First-principles data

crystal; space group; system; functional; remark; result; measured
rutile-type IrO2(100) surface; -; 6.7 Å film; PBEsol; -; surface energy 2.26 J/m²; -
ScGeBiTe4; R3m, No. 160; -; rev-vdW-DF2; -; volume 30.6 Å³ per atom; -
KAlTe2; I4/mcm, No. 140; -; PBEsol+D3(BJ); -; highest zone-centre vibration of the computed cell 343.6 cm⁻¹; -
FeB-type MnB(001) surface; -; 8.2 Å film; LDA; -; work function 4.90 eV; -
tetragonal SiS2; I-42d; (110) surface, 13.6 Å film; HSEsol; -; electron affinity 4.09 eV; -
MgCd2ZnS4; P3m1, No. 156; -; MACE-MPA-0 (machine-learned potential); -; lowest optical phonon at the zone centre (negative if imaginary) 32.62 cm⁻¹; -
Co4AlFe3; Im-3m, No. 229; -; LDA; doubtful: the average over energy may be far from the value at the Fermi level itself, and can even change the other way; "density of states within about 0.4 eV of the Fermi level 0.853 states/eV per atom; spin polarisation near the Fermi level -36.25 %"; -
ScAg; -; slab cut parallel to the (110) plane, about 10 Å thick, with Li for the outermost Sc; r²SCAN+rVV10; -; density of states within about 0.2 eV of the Fermi level 0.469 states/eV per atom; -
AlInS3; R3c, No. 161; -; PBEsol; -; "density 4.106 g/cm³; mean distance to the nearest neighbour 2.420 Å; lattice constant a 6.298 Å; lattice constant c 16.81 Å; mean distance from Al to its 6 nearest neighbours 2.436 Å; mean distance from In to its 6 nearest neighbours 2.607 Å"; -
K2Na3CuSb2; R3m, No. 160; -; SevenNet-0 (machine-learned potential); -; formation energy -0.38 eV per atom; -
TiSi; Cmmm, No. 65; neutral vacant Ti site, 32-atom cell, Si-rich; PBE; -; formation energy 0.54 eV; -
RuZnB4; Pmm2, No. 25; -; PET-OMat-S (machine-learned potential); -; volume 9.2 Å³ per atom; -
diamond cubic Si(001) surface; Fd-3m, No. 227; 5.4 Å film, hydrogen-capped; HSE06; -; electron affinity 3.12 eV; -
GaB3As3Sb; Pmm2, No. 25; Sn-on-B substitution (site 2 of 3), 1 in 12; revTPSS; -; calculated gap between filled and empty levels 0.000 eV; -
TaNb3N4; P-6m2, No. 187; -; PBEsol; -; formation energy -1.34 eV per atom; -
B6P5N; P31m, No. 157; -; PBE; doubtful; "mean electronic relative permittivity 8.906; long-wavelength refractive index (mean over directions) 2.984"; -
CdSnP2; R3m; -; PBEsol; -; "lattice constant a 4.167 Å; lattice constant c 20.21 Å"; -
LiMg2(0001) surface; P63/mmc, No. 194; 7.6 Å film; r²SCAN+D3(BJ); doubtful: it includes the strain energy of another functional's geometry; surface energy 0.85 J/m²; -
CoNiB2(100) surface; C2/m, No. 12; 3.6 Å film; PBEsol; -; work function 5.10 eV; -
LiSi2N3(110) surface; Cmc21, No. 36; 4.6 Å film; WC; doubtful: it includes the strain energy of another functional's geometry; surface energy 1.78 J/m²; -
Pb2SSe; P4/mmm; (110) surface, 9.0 Å film; PBE; doubtful: it includes the strain energy of another functional's geometry; surface energy 0.29 J/m²; -
SnGe; I-4m2, No. 119; -; PBEsol; -; "lattice constant a 4.315 Å; lattice constant c 18.41 Å; density 5.560 g/cm³; mean distance to the nearest neighbour 2.612 Å; mean distance from Ge to its 4 nearest neighbours 2.573 Å"; -
FeB-type HfSi; Pnma; (001) surface, 5.2 Å film; LDA; -; surface energy 2.67 J/m²; -
SnGeS2(010) surface; Cm, No. 8; 7.8 Å film; HSE06@PBE; -; electron affinity 3.64 eV; -
Pd12Zr2GeSi3; P-6; -; PET-OMAD-S (machine-learned potential); doubtful: the cell and its end members may not have kept one structure; energy of mixing from Pd4GeSi and Pd4ZrSi in the P-6 structure -11.45 meV/atom; -
TeO2; P43212; neutral O vacancy, 24-atom cell; GLLB-SC; -; "calculated widest gap near the Fermi level 2.624 eV; calculated gap between filled and empty levels 2.624 eV"; undoped TeO2 (P41212): band gap 3.58 eV (powder, 295 K, diffuse reflectance)
BN; Fmm2, No. 42; free-standing 2D crystal, 5 layers; LDA; -; electron affinity 2.48 eV; BN (cubic, F-43m): electron affinity -0.3 eV
ZnGeN2(11-20) surface; R3m, No. 160; 9.5 Å film; PET-OMat-S+D3(BJ) (machine-learned potential); -; surface energy 1.49 J/m²; -
MgZn4O5(100) surface; I-4, No. 82; 3.6 Å film; r2SCAN; doubtful: it includes the strain energy of another functional's geometry; surface energy 1.95 J/m²; -
CdZnS2; P-4m2; Al substituting for Cd, 1 in 8; LDA; -; substitution energy -0.08 eV; -
chalcopyrite MgSiP2; I-42d; (110) surface, 16.2 Å film; LDA; -; electron affinity 4.53 eV; -
Pd(111) surface; Fm-3m, No. 225; 4.5 Å film; RPBE; doubtful: it includes the strain energy of another functional's geometry; surface energy 1.06 J/m²; Pd (fcc, Fm-3m): mean surface energy 2.1 J/m²